1. AlInIr2Mg2Ti2 (P-4m2), -0.5% biaxial strain parallel to (001): LAK onset energy of strong light absorption (abs. coeff. 10/μm) 1.590 eV, R at 589 nm 56.74 %, refractive index n (λ = 589 nm) 5.837, 589 nm extinction coefficient 2.689, refractive index n (λ = 193 nm) 1.456, 193 nm extinction coefficient 2.451
2. andalusite (Al2O5Si), under an applied pressure of 4 GPa: r2SCAN meta-GGA onset energy of strong light absorption (abs. coeff. 10/μm) 8.128 eV, R at 589 nm 5.673 %, refractive index n (λ = 589 nm) 1.625, 589 nm extinction coefficient 0.000, refractive index n (λ = 193 nm) 1.801, 193 nm extinction coefficient 0.028 [experiment: Al2O5Si (andalusite, Pnnm) at ambient pressure: refractive index 1.64 (at 589 nm)]
3. ordered Sc2Te0.5Se2.5 (C2): HSE06 hybrid DFT onset energy of strong light absorption (abs. coeff. 10/μm) 2.198 eV, R at 589 nm 36.13 %, refractive index n (λ = 589 nm) 3.993, 589 nm extinction coefficient 0.277, refractive index n (λ = 193 nm) 1.742, 193 nm extinction coefficient 2.004
4. MoS2 (molybdenum sulfide) (P-6m2): mBJ onset energy of strong light absorption (abs. coeff. 10/μm) 1.813 eV, R at 589 nm 36.68 %, refractive index n (λ = 589 nm) 3.980, 589 nm extinction coefficient 0.585, refractive index n (λ = 193 nm) 1.681, 193 nm extinction coefficient 2.406 [experiment: MoS2 (molybdenite, P63/mmc): refractive index 4.7 (at 589.3 nm)]
5. AgZn2GaO4 (silver zinc gallium oxide) (Aem2): r2SCAN meta-GGA onset energy of strong light absorption (abs. coeff. 10/μm) 2.809 eV, R at 589 nm 13.18 %, refractive index n (λ = 589 nm) 2.074, 589 nm extinction coefficient 0.325, refractive index n (λ = 193 nm) 2.034, 193 nm extinction coefficient 0.564
6. Sr2OTe (P4/nmm), at 2 GPa: r2SCAN meta-GGA onset energy of strong light absorption (abs. coeff. 10/μm) 3.473 eV, R at 589 nm 16.92 %, refractive index n (λ = 589 nm) 2.398, 589 nm extinction coefficient 0.000, refractive index n (λ = 193 nm) 1.907, 193 nm extinction coefficient 1.689
7. AgCuSSe2Si (P2_1): DFT (PBEsol) onset energy of strong light absorption (abs. coeff. 10/μm) 1.731 eV, R at 589 nm 33.01 %, refractive index n (λ = 589 nm) 3.427, 589 nm extinction coefficient 0.931, refractive index n (λ = 193 nm) 2.059, 193 nm extinction coefficient 1.736
8. LuAsO4 (I41/amd): r2SCAN meta-GGA onset energy of strong light absorption (abs. coeff. 10/μm) 5.828 eV, R at 589 nm 9.690 %, refractive index n (λ = 589 nm) 1.904, 589 nm extinction coefficient 0.000, refractive index n (λ = 193 nm) 2.360, 193 nm extinction coefficient 0.336
9. BaO12Sc2Te4 (P-1), -3.6% axial strain along [100] at fixed cross-section: r2SCAN meta-GGA onset energy of strong light absorption (abs. coeff. 10/μm) 4.174 eV, R at 589 nm 12.19 %, refractive index n (λ = 589 nm) 2.073, 589 nm extinction coefficient 0.000, refractive index n (λ = 193 nm) 2.348, 193 nm extinction coefficient 1.236
10. tetragonal BiOBr (P4/nmm), -4.5% biaxial strain in the (001) plane, other dimensions held: DFT-LDA onset energy of strong light absorption (abs. coeff. 10/μm) 3.567 eV, R at 589 nm 24.01 %, refractive index n (λ = 589 nm) 2.922, 589 nm extinction coefficient 0.000, refractive index n (λ = 193 nm) 1.822, 193 nm extinction coefficient 2.369 [experiment: BiOBr (layered BiOBr, P4/nmm): refractive index 2.2 (nanostructure, at 1550 nm, in the basal plane, spectral ellipsometry)]
11. K2O4PTl (Imm2): RS-DDH onset energy of strong light absorption (abs. coeff. 10/μm) 6.562 eV, R at 589 nm 6.403 %, refractive index n (λ = 589 nm) 1.678, 589 nm extinction coefficient 0.000, refractive index n (λ = 193 nm) 2.162, 193 nm extinction coefficient 0.081
12. Ba2CuInO3S (P4/nmm): DFT (PBEsol) onset energy of strong light absorption (abs. coeff. 10/μm) 2.551 eV, R at 589 nm 21.33 %, refractive index n (λ = 589 nm) 2.697, 589 nm extinction coefficient 0.214, refractive index n (λ = 193 nm) 2.643, 193 nm extinction coefficient 1.702
13. MoSe2 (molybdenum selenide) (P-6m2), under an applied pressure of 1.5 GPa: mTASK onset energy of strong light absorption (abs. coeff. 10/μm) 1.946 eV, R at 589 nm 36.48 %, refractive index n (λ = 589 nm) 3.952, 589 nm extinction coefficient 0.603, refractive index n (λ = 193 nm) 1.815, 193 nm extinction coefficient 2.226 [experiment: MoSe2 (P63/mmc) at ambient pressure: refractive index 4.22]
14. BaAlInPo4 (I222): HSE06 hybrid DFT onset energy of strong light absorption (abs. coeff. 10/μm) 2.214 eV, R at 589 nm 34.87 %, refractive index n (λ = 589 nm) 3.873, 589 nm extinction coefficient 0.196, refractive index n (λ = 193 nm) 1.333, 193 nm extinction coefficient 2.090
15. Ca3In2O6 (calcium indium oxide) (I4/mmm), under an applied pressure of 12 GPa: r2SCAN-L onset energy of strong light absorption (abs. coeff. 10/μm) 4.434 eV, R at 589 nm 12.75 %, refractive index n (λ = 589 nm) 2.111, 589 nm extinction coefficient 0.000, refractive index n (λ = 193 nm) 2.553, 193 nm extinction coefficient 0.991
16. β-O7P2Zn2 (C2/m): LC-ωPBE onset energy of strong light absorption (abs. coeff. 10/μm) 13.41 eV, R at 589 nm 4.002 %, refractive index n (λ = 589 nm) 1.500, 589 nm extinction coefficient 0.000, refractive index n (λ = 193 nm) 1.544, 193 nm extinction coefficient 0.000